First-principles data

formula  symmetry  theory  result  lab value
MgHfSi2Te6  R3, #146  r2SCAN  volume 32.1 Å³ per atom  -
YAg3Sc2S6  P31m  r2SCAN  volume 21.6 Å³ per atom  -
NdTaO4  I222  r2SCAN  mean surface energy of the equilibrium shape 0.72 J/m²; share of the equilibrium shape on its main form of face 56 %; flatness of the equilibrium shape 1.3; elongation of the equilibrium shape 1.07; sphericity of the equilibrium shape 0.86; formation energy of a 5 nm particle -3.321 eV per atom  -
Y2OsPtAl2  Pmc21  r2SCAN  energy of formation -0.86 eV per atom  -
LuMn23Co24  I4/mmm, #139  r2SCAN  energy of formation -0.10 eV per atom  -
Ti2V2WCd3  P4/mmm  r2SCAN  volume 17.2 Å³ per atom  -
hcp Ho(0001) surface  -  r2SCAN  work function 3.63 eV  Ho (P63/mmc): work function = 3.22 eV (polycrystal, experimental value quoted from Rare Earth Metals and Alloys)
beta-MgCl2  -  r²SCAN+rVV10  calculated least direct gap 6.35 eV  MgCl2 (R-3m): band gap = 9.2 eV